Calculated properties

BLYP run on zirconium vanadium ruthenium silicide (Zr2VRu3Si3) in Amm2, orthorhombic, +2% biaxial (001) strain at constant perpendicular cell length finished: net moment = 0.14 μB/atom
DFT-PBE run on HFeSe2 in Pnnm, orthorhombic, biaxial ε∥ = +1%, (001) plane finished: net moment = 0.24 μB/atom
DFT-PBE run on La-Co-Ni-Bi compound La2CoNiBi in Pbam, orthorhombic finished: net moment = 0.17 μB/atom
DFT (r2SCAN) run on zirconium iron silicide (ZrFe6Si6) in P6/mmm, hexagonal (remark: not the ground state) finished: net moment = 0.95 μB/atom
DFT (r2SCAN) run on Fe-Pt-Ni compound Fe2PtNi in Pmmm, orthorhombic finished: net moment = 1.80 μB/atom
PBE+U run on lithium yttrium vanadium oxide (LiYVO4) in P4/nmm, tetragonal finished: net moment = 0.00 μB/atom
DFT-PBE run on WCo7 in Pmm2, +1.5% biaxial strain in the (100) plane, other dimensions held finished: net moment = 1.13 μB/atom
rev-vdW-DF2 run on Sn2CuGeO4 in Cm, monoclinic, at 2 gigapascals finished: net moment = 0.08 μB/atom
DFT (r2SCAN) run on indium iron fluoride (In2FeF4) in I4/mmm, tetragonal finished: net moment = 0.57 μB/atom
DFT-PBEsol run on W4VN5 in I4/m finished: net moment = 0.21 μB/atom
PBE+U run on Eu5Pt2Ga3 in Cmcm finished: net moment = 3.64 μB/atom
DFT-PBEsol run on TiVCSn in P3m1, trigonal, keeping the GeVCSn lattice finished: net moment = 0.77 μB/atom
DFT-PBEsol run on VO2F in P4/mmm, tetragonal, keeping the NbO2F lattice finished: net moment = 0.01 μB/atom
DFT-PBEsol run on Fe-Co-Pt-Ni compound FeCoPtNi in Pm, monoclinic finished: net moment = 1.31 μB/atom; vs measured: FeCoPtNi (alloy, Fm-3m): saturation moment per atom 1.452 μB (50 K, isothermal magnetization)
vdW-DF2 run on Rh-Co-Al compound Rh3Co3Al2 in P-6m2, hexagonal finished: net moment = 0.75 μB/atom
PBE+U run on barium cobalt oxide (Ba4Co2O7) in Cmce, orthorhombic finished: net moment = 0.00 μB/atom
DFT-PBE run on α-VNaO2, +3% biaxial (001) strain at constant perpendicular cell length (remark: not the ground state) finished: net moment = 0.50 μB/atom
BLYP run on VSSe, freestanding sheet, +1% in-plane biaxial strain finished: net moment = 0.33 μB/atom
DFT-PBE run on Mn3Al in I4/mmm, -2% biaxial strain in the (001) plane finished: net moment = 0.39 μB/atom
PBE+U run on nickel chromium vanadium oxide (Ni2CrVO6) in P21/m, monoclinic finished: net moment = 0.10 μB/atom
DFT-PBE run on SnVGe2 in Pmm2, on the lattice of SnSiGe2 finished: net moment = 0.27 μB/atom
DFT-PBE run on Mn3SnN in P-4m2 finished: net moment = 0.00 μB/atom; vs measured: Mn3SnN (perovskite, Pm-3m): saturation moment per atom 0.396 μB (ferromagnetic, per Mn atom)
DFT-PBEsol run on barium manganese iron oxide (Ba2MnFeO6) in P4/mmm, tetragonal, +3% biaxial (001) strain at constant perpendicular cell length finished: net moment = 0.69 μB/atom
PBE+D3(BJ) run on tin vanadium sulfide (Sn3VS8) in Pmm2, orthorhombic finished: net moment = 0.07 μB/atom
PBE+D3(BJ) run on V3ReS6Se2 in P3m1 finished: net moment = 0.14 μB/atom
AM05+U run on spinel In2MnO4, biaxial ε∥ = +1.5%, (001) plane finished: net moment = 0.00 μB/atom
SCAN run on hafnium titanium vanadium nitride (Hf2TiVN4) in Cmmm, orthorhombic, biaxial ε∥ = -1%, (001) plane (remark: doubtful) finished: net moment = 0.19 μB/atom
DFT-PBE run on MnS in R-3m, +1.6% uniaxial strain along [0001] finished: net moment = 0.00 μB/atom
LDA (VWN) run on Ba2RuNbO6 in P4/mmm finished: net moment = 0.00 μB/atom
DFT-PBE run on SrVS3 in P63/mmc finished: net moment = 0.15 μB/atom
DFT-PBEsol run on MnGe in P213, -1.5% biaxial strain in the (001) plane finished: net moment = 0.88 μB/atom; vs measured: unstrained MnGe (B20, P213): saturation moment per atom 0.95 μB (in a saturating field, 5 K, approximate; field-induced technical saturation above about 13 T, helimagnet, magnetization curves)
DFT-PBEsol run on cesium iron bromide (CsFeBr4) in P4/mmm, tetragonal, keeping the RbFeBr4 lattice finished: net moment = 0.00 μB/atom